Computed values

- Os$_2$ThP$_2$ (P3$_2$21), (10$\bar{1}$1) surface: r2SCAN (remark: may be polar) surface energy γ 1.57 J/m^2
- AlZnPt$_2$ (I4/mmm), (213) surface: r²SCAN+rVV10 surface energy γ 1.84 J/m^2
- SnPbCa$_2$Se$_4$ (Imm2): r²SCAN+rVV10 magnetic moment per atom 0.00 μB/atom
- Be$_2$Zn$_{23}$S$_{24}$ (P1): r2SCAN volumetric mass density 4.07 g/cc, E$_{hull}$ (compound itself excluded from the hull) 38 meV atom⁻¹, E$_{coh}$ 3.24 eV atom⁻¹
- AlBe$_2$AgTe$_4$ (I$\bar{4}$): HSE06 with spin-orbit coupling where it matters, averaged at 300 K, over all directions HSE06 mean hole effective mass m$_h$* 0.49 m0
- Nb$_4$Mg$_5$O$_{15}$ (P1): r2SCAN bulk modulus K 165 GPa
- Ga$_5$Hg$_4$KS$_{12}$ (P1): r2SCAN calculated band gap 1.75 eV
- Ga$_2$Fe$_5$Si (I4/mmm), (112) surface: r2SCAN surface energy γ 1.69 J/m^2
- Ca$_4$LiB$_3$N$_6$ (Im$\bar{3}$m): an estimate of Ce³⁺'s light (r²SCAN+U ΔSCF and a learned potential's force constants, scaled to measurement) estimated E$_{em}$ (Ce³⁺, 5d→4f) 2.19 eV
- CaHgTe2 (C2/m): r²SCAN+rVV10 bulk modulus K 23 GPa
- Zn$_{14}$HgCu (P$\bar{6}$m2): r²SCAN+rVV10 E$_f$ 0.02 eV atom⁻¹
- TcIn$_{14}$MgO$_{24}$ (P1): HSE06 calculated band gap 2.18 eV
- SrGd7Sc8HO15 (Cm): r2SCAN volume 17.6 A^3/atom
- Cu$_2$Hf (P6/mmm), (11$\bar{2}$0) surface: r2SCAN workfunction 4.36 eV
- Al$_3$Ti$_7$B$_{20}$ (P6/mmm): r2SCAN shear modulus 170 GPa, elastic modulus (E) 412 GPa
- Al2GeS4 (P-3m1): r²SCAN+rVV10 shear modulus 23 GPa, elastic modulus (E) 59 GPa